Simulation summary

C14H4S12 in P-1, at 6 GPa
functional: r2SCAN+D3(BJ)
lattice constant a: 5.772 Å
lattice constant b: 5.958 Å
lattice constant c: 11.09 Å
density: 2.521 g/cm³
mean distance to the nearest neighbour: 1.431 Å
shortest distance from C to its first shell of neighbours: 1.080 Å

orthorhombic RbPaF6 in Cmme, orthorhombic, at 5 GPa
functional: r2SCAN+D3(BJ)
lattice constant a: 7.688 Å
lattice constant b: 9.723 Å
lattice constant c: 6.618 Å
density: 5.780 g/cm³
mean distance to the nearest neighbour: 2.227 Å
shortest distance from F to its first shell of neighbours: 2.100 Å
experiment: RbPaF6 (Cmme): a = 8.048, b = 12.025, c = 5.861 Å (X-ray diffraction, on the paper's own axes)

AgHgInTe3 in P1, Cm order with 71% unlike pairs
functional: r2SCAN meta-GGA
lattice constant a: 4.601 Å
lattice constant b: 6.545 Å
lattice constant c: 7.972 Å
density: 6.445 g/cm³
mean distance to the nearest neighbour: 2.788 Å

tetragonal Fe5Si7 in I4mm, tetragonal
functional: DFT (PBEsol)
lattice constant a: 7.367 Å
lattice constant c: 5.464 Å
density: 5.328 g/cm³
mean distance to the nearest neighbour: 2.277 Å
shortest distance from Fe to its first shell of neighbours: 2.172 Å
longest distance from Fe to its first shell of neighbours: 2.515 Å

Al6GaP4As3 in R3m, -1.6% biaxial strain in the (0001) plane
functional: HSE06 hybrid DFT
lattice constant a: 3.867 Å
lattice constant c: 67.92 Å
density: 3.287 g/cm³
mean distance to the nearest neighbour: 2.378 Å
shortest distance from As to its first shell of neighbours: 2.402 Å
longest distance from As to its first shell of neighbours: 2.452 Å

4H-SnS2 in P63mc, +2% uniaxial strain along [11-20]
functional: HSE06+D3
lattice constant a: 3.653 Å
lattice constant c: 12.10 Å
density: 4.287 g/cm³
mean distance to the nearest neighbour: 2.542 Å
shortest distance from Sn to its first shell of neighbours: 2.542 Å
longest distance from Sn to its first shell of neighbours: 2.576 Å
experiment: unstrained SnS2 (berndtite, P-3m1): density 4.5 g/cm³ (synthetic); unstrained SnS2 (berndtite-4H, P63mc): a = 3.65, c = 11.8 Å

α-Li3N, +1% biaxial strain in the (0001) plane
functional: r2SCAN meta-GGA
lattice constant a: 3.645 Å
lattice constant c: 3.852 Å
density: 1.304 g/cm³
mean distance to the nearest neighbour: 2.015 Å
shortest distance from Li to its first shell of neighbours: 1.926 Å
longest distance from Li to its first shell of neighbours: 2.105 Å
experiment: unstrained Li3N (alpha, hexagonal, P6/mmm): a = 3.651, c = 3.872 Å (300 K, powder XRD); unstrained Li3N (hexagonal, P6/mmm): density 1.27 g/cm³ (298 K)

Ge4SSe3 in Pm
functional: r2SCAN+rVV10
lattice constant a: 4.519 Å
lattice constant b: 3.756 Å
lattice constant c: 10.87 Å
density: 5.037 g/cm³
mean distance to the nearest neighbour: 2.505 Å
β of the conventional cell: 90.29 °

triclinic C12H8N2Te4 in P-1, triclinic, +2% biaxial strain in the (001) plane
functional: r2SCAN+D3(BJ)
lattice constant a: 3.531 Å
lattice constant b: 9.551 Å
lattice constant c: 10.43 Å
density: 3.333 g/cm³
mean distance to the nearest neighbour: 1.344 Å
shortest distance from Te to its first shell of neighbours: 1.702 Å

orthorhombic La2YBiTe2 in Imm2, orthorhombic, -2.4% uniaxial strain along [001]
functional: r2SCAN meta-GGA
lattice constant a: 4.615 Å
lattice constant b: 6.473 Å
lattice constant c: 13.34 Å
density: 6.923 g/cm³
mean distance to the nearest neighbour: 3.179 Å
shortest distance from Te to its first shell of neighbours: 3.129 Å

C14H14N4O6 in P-1, at 1 GPa
functional: HSE06+D3
lattice constant a: 3.612 Å
lattice constant b: 7.376 Å
lattice constant c: 12.26 Å
density: 1.718 g/cm³
mean distance to the nearest neighbour: 1.133 Å
shortest distance from N to its first shell of neighbours: 1.017 Å
experiment: C14H14N4O6 (P-1): a = 3.671, b = 7.603, c = 12.478 Å (single crystal, 100 K, single-crystal X-ray diffraction, on the paper's own axes)

orthorhombic In3Ga2P2As3 in Imm2, orthorhombic
functional: HSE06 hybrid DFT
lattice constant a: 4.129 Å
lattice constant b: 4.138 Å
lattice constant c: 29.40 Å
density: 5.095 g/cm³
mean distance to the nearest neighbour: 2.513 Å
shortest distance from P to its first shell of neighbours: 2.430 Å

tetragonal PtAlIn in P4/nmm, tetragonal
functional: r2SCAN meta-GGA
lattice constant a: 4.316 Å
lattice constant c: 6.261 Å
density: 9.594 g/cm³
mean distance to the nearest neighbour: 2.629 Å
shortest distance from Al to its first shell of neighbours: 2.545 Å
longest distance from Al to its first shell of neighbours: 2.545 Å

monoclinic C4S6 in P21/c, monoclinic, at 6 GPa
functional: r2SCAN+D3(BJ)
lattice constant a: 6.711 Å
lattice constant b: 10.09 Å
lattice constant c: 9.238 Å
density: 2.658 g/cm³
mean distance to the nearest neighbour: 1.596 Å
shortest distance from C to its first shell of neighbours: 1.371 Å

orthorhombic VHf2TaSi4 in Pmmm, orthorhombic
functional: r2SCAN meta-GGA
lattice constant a: 3.650 Å
lattice constant b: 4.581 Å
lattice constant c: 7.534 Å
density: 9.243 g/cm³
mean distance to the nearest neighbour: 2.588 Å
shortest distance from V to its first shell of neighbours: 2.530 Å

rhombohedral AgVO3 in R-3, rhombohedral
functional: r2SCAN meta-GGA
lattice constant a: 5.030 Å
lattice constant c: 16.25 Å
density: 5.787 g/cm³
mean distance to the nearest neighbour: 1.870 Å
experiment: AgVO3 (orthorhombic): density 5200 kg/m³

trigonal Mg2CdZnS4 in P3m1, trigonal, P3m1 order with 20% unlike pairs
functional: HSE06 hybrid DFT
lattice constant a: 4.000 Å
lattice constant c: 13.08 Å
density: 3.249 g/cm³
mean distance to the nearest neighbour: 2.426 Å

Pt3O8 in R-3, +2% biaxial strain in the (0001) plane
functional: r2SCAN meta-GGA
lattice constant a: 7.185 Å
lattice constant c: 8.097 Å
density: 9.817 g/cm³
mean distance to the nearest neighbour: 1.953 Å
shortest distance from O to its first shell of neighbours: 1.926 Å
longest distance from O to its first shell of neighbours: 2.075 Å

orthorhombic Fe2CoCuB4 in Imm2, orthorhombic, -2.4% uniaxial strain along [100]
functional: DFT (PBEsol)
lattice constant a: 2.829 Å
lattice constant b: 3.006 Å
lattice constant c: 14.66 Å
density: 7.388 g/cm³
mean distance to the nearest neighbour: 1.940 Å
shortest distance from Fe to its first shell of neighbours: 2.002 Å

trigonal Ge4SiC in P3m1, trigonal, at 5 GPa
functional: r2SCAN meta-GGA
lattice constant a: 3.652 Å
lattice constant c: 9.142 Å
density: 5.200 g/cm³
mean distance to the nearest neighbour: 2.184 Å
shortest distance from Si to its first shell of neighbours: 2.167 Å
longest distance from Si to its first shell of neighbours: 2.342 Å

V2Ta3Nb2C7 in R3m, +0.8% uniaxial strain along [0001]
functional: r2SCAN meta-GGA
lattice constant a: 3.111 Å
lattice constant c: 53.29 Å
density: 10.20 g/cm³
mean distance to the nearest neighbour: 2.183 Å
shortest distance from V to its first shell of neighbours: 2.124 Å
longest distance from V to its first shell of neighbours: 2.166 Å

orthorhombic MnNi5Ga6 in Immm, orthorhombic, +1% biaxial strain in the (001) plane
functional: DFT (PBEsol)
remark: not the ground state
lattice constant a: 4.040 Å
lattice constant b: 5.993 Å
lattice constant c: 11.99 Å
density: 8.768 g/cm³
mean distance to the nearest neighbour: 2.468 Å
shortest distance from Ga to its first shell of neighbours: 2.450 Å

monoclinic VSCl in C2/m, monoclinic, -1.6% uniaxial strain along [010]
functional: r2SCAN+D3(BJ)
lattice constant a: 11.91 Å
lattice constant b: 3.190 Å
lattice constant c: 5.727 Å
density: 3.639 g/cm³
mean distance to the nearest neighbour: 2.330 Å
shortest distance from S to its first shell of neighbours: 2.269 Å

Cu2ZnSiS4 in Pmn21, +1.5% uniaxial strain along [001]
functional: HSE06 hybrid DFT
lattice constant a: 7.319 Å
lattice constant b: 6.445 Å
lattice constant c: 6.244 Å
density: 3.933 g/cm³
mean distance to the nearest neighbour: 2.208 Å
shortest distance from Zn to its first shell of neighbours: 2.336 Å
experiment: Cu2ZnSiS4 (Pmn21): a = 7.437, b = 6.4, c = 6.139 Å (single crystal, 296 K, single-crystal X-ray diffraction, on the paper's own axes); unstrained Cu2ZnSiS4 (orthorhombic, Pmn21): density 3.964 g/cm³ (calculated from X-ray cell)